First-principles data

Within r²SCAN, CrCoCu₂O₄ [C2/m, No. 12] (-1.2% biaxial strain in the (001) plane) is found to have a highest spin magnetic moment among all atomic sites of 2.489 μ_B, an E_strain of 2.660 meV atom⁻¹ and a mean in-plane stress (negative in compression) of -3.518 GPa.
CoKO₂ [P4/nmm, No. 129] was studied in r²SCAN+SOC (remark: not the ground state), where its highest spin magnetic moment among all atomic sites equals 2.945 μ_B and its maximum on-site orbital magnetic moment (absolute value) equals 0.075 μ_B.
Within r²SCAN, half-Heusler BiPtEr (+2% biaxial strain in the (001) plane, other dimensions held) is found to have a highest spin magnetic moment among all atomic sites of 2.827 μ_B, an E_strain of 12.29 meV atom⁻¹ and a mean in-plane stress (negative in compression) of 3.910 GPa.
Within PBEsol+U, Bi₂TmO₄Br [P4/mmm, No. 123] (+1.5% biaxial strain in the (001) plane) is found to have a highest spin magnetic moment among all atomic sites of 1.953 μ_B and a mean in-plane stress (negative in compression) of 3.453 GPa.
Within r²SCAN, Au2RuBr6 [R-3] is found to have a highest spin magnetic moment among all atomic sites of 0.692 μ_B.
Within GGA-PBEsol, Ba2IrZnO6 [Fm-3m] (+2% biaxial strain in the (001) plane, other dimensions held) (remark: not the ground state) is found to have a highest spin magnetic moment among all atomic sites of 1.138 μ_B, an E_strain of 9.073 meV atom⁻¹ and a mean in-plane stress (negative in compression) of 5.330 GPa.
O [P4₂/mnm, No. 136] was studied in DFT-LDA, where its highest spin magnetic moment among all atomic sites equals 0.973 μ_B.
Within r²SCAN+rVV10, CuSiO₃ [Pmma, No. 51] (-1% biaxial strain in the (001) plane) (remark: not the ground state) is found to have a highest spin magnetic moment among all atomic sites of 0.694 μ_B.
MoVTe4 [P-6m2] was studied in rMS-RPBEl, where its highest spin magnetic moment among all atomic sites equals 1.126 μ_B.
Within PBEsol+U, CrAuS₂ [R3̄m, No. 166] (+2% biaxial strain in the (10-10) plane) is found to have a highest spin magnetic moment among all atomic sites of 2.963 μ_B.
Within r²SCAN, OsFrF₆ [R3̄, No. 148] is found to have a highest spin magnetic moment among all atomic sites of 1.675 μ_B.
Within HSE, MnCd₃Se₄ [R3m, No. 160] (remark: not the ground state) is found to have a highest spin magnetic moment among all atomic sites of 4.597 μ_B.
Within HSE, SnNiF₆ [R3̄, No. 148] (at 10 GPa) is found to have a highest spin magnetic moment among all atomic sites of 1.797 μ_B.
Within optB86b-vdW, NaMnCl3 [R-3] (+3% biaxial strain in the (11-20) plane, other dimensions held) is found to have a highest spin magnetic moment among all atomic sites of 4.450 μ_B.
Cr₂MnSe₄ [P1̄, No. 2] was studied in PBEsol+SOC, where its highest spin magnetic moment among all atomic sites equals 3.828 μ_B and its maximum on-site orbital magnetic moment (absolute value) equals 0.020 μ_B.
VCa₅O₆ [C2/m, No. 12] (-2% uniaxial strain along [010]) was studied in HSE (remark: not the ground state), where its highest spin magnetic moment among all atomic sites equals 2.457 μ_B, its E_strain equals 3.370 meV atom⁻¹ and its stress along the uniaxial loading direction (positive for tension) equals -4.164 GPa.
Within HISS, FeRbSe₂ [I4̄m2, No. 119] (remark: not the ground state; doubtful: the cell isn't fully relaxed) is found to have a highest spin magnetic moment among all atomic sites of 4.063 μ_B. Measurements on FeRbSe2 (C2/c) find an ordered moment of 2.66 μB (for Fe, by neutron diffraction).
Within GGA-PBEsol, GeCu₂O₄ [C2/c, No. 15] (+2.4% uniaxial strain along [100]) is found to have a highest spin magnetic moment among all atomic sites of 0.563 μ_B, an E_strain of 4.164 meV atom⁻¹ and a stress along the uniaxial loading direction (positive for tension) of 5.141 GPa. Experiment gives GeCu2O4 (I41/amd) an ordered moment of 0.89 μB (for Cu, roughly, at 2 K, by neutron diffraction, on a powder).
Within r²SCANh, MoTlOCl4 [C2] is found to have a highest spin magnetic moment among all atomic sites of 0.483 μ_B.
AlCrBi₂O₆ [R3, No. 146] (on the lattice of Bi2CrGaO6) was studied in HSE, where its highest spin magnetic moment among all atomic sites equals 2.592 μ_B.
NiAl2S4 [C2/m] was studied in PBEsol+U+SOC, where its highest spin magnetic moment among all atomic sites equals 1.526 μ_B and its maximum on-site orbital magnetic moment (absolute value) equals 0.151 μ_B.
Within TASK, GdKTe₂ [R3̄m, No. 166] (+0.8% uniaxial strain along [0001]) is found to have a highest spin magnetic moment among all atomic sites of 6.788 μ_B.
VZn₂O₄ [C2/m, No. 12] was studied in HSE, where its highest spin magnetic moment among all atomic sites equals 0.877 μ_B.
PtErP [F4̄3m, No. 216] was studied in SOGGA11, where its highest spin magnetic moment among all atomic sites equals 2.709 μ_B.